InGa₂P₂As [Imm2, orthorhombic] | PBE+D3(BJ) | hole effective mass (harmonic mean over directions): 0.148 m_0
SnHfSe₄ [P-3m1, trigonal] | HSEsol | computed smallest valence-to-conduction band gap at the same k-point: 1.564 eV
Ni₃PdSi₄ [Pm, monoclinic] | DFT-PBEsol | volume per atom: 12.5 Å3/atom
magnesium chromite (MgCr₂O₄) [I4₁/amd, tetragonal], biaxially strained by +3% in the (001) plane, cell otherwise fixed | DFT-r2SCAN | hole effective mass (harmonic mean over directions): 2.324 m_0 | maximum spin magnetic moment on a single atom: 2.863 Bohr magnetons | total energy per atom referenced to zero strain: 23.13 meV per atom | average in-plane stress (tensile positive): 11.61 GPa; vs experimental value: unstrained MgCr2O4 (I41/amd): ordered moment 1.94 μB (for Cr, neutron diffraction)
Sn₃CoSm₂ [P6/mmm, hexagonal] | DFT-PBE | volume per atom: 25.2 Å3/atom
ordered SrHf₀.₅Ti₀.₅O₃ [I4/m, tetragonal], +0.8% isotropic strain within the (110) plane | DFT-PBEsol | volume per atom: 12.8 Å3/atom
Lu₂MgO₄ [I4/mmm, tetragonal] | WC (remark: doubtful: it includes the strain energy of another functional's geometry) | heat of formation: -3.07 eV/atom
NiPtZr₂Ge₂ [P-4m2, tetragonal] | DFT-PBEsol | average electron effective mass: 0.73 m_0
α-quartz SiO2 [P3121], +2.4% biaxial strain in the (0001) plane, other dimensions held | DFT-PBEsol | avg. NN distance rNN: 1.622 Å | shortest O–neighbor distance in the first coordination shell: 1.622 Å | d_max from O to its first coordination shell: 1.624 Å
TaSc₃O₇ [C222₁, orthorhombic], +2% isotropic strain within the (001) plane | DFT-PBEsol | average electron effective mass: 1.41 m_0
Cu2SnGeO4 [P-3m1] | DFT-r2SCAN (remark: doubtful: it includes the strain energy of another functional's geometry) | heat of formation: -0.82 eV/atom
PtSn₂S₄Se₂, nanosheet | DFT-PBEsol | CBM depth below vacuum: 4.78 eV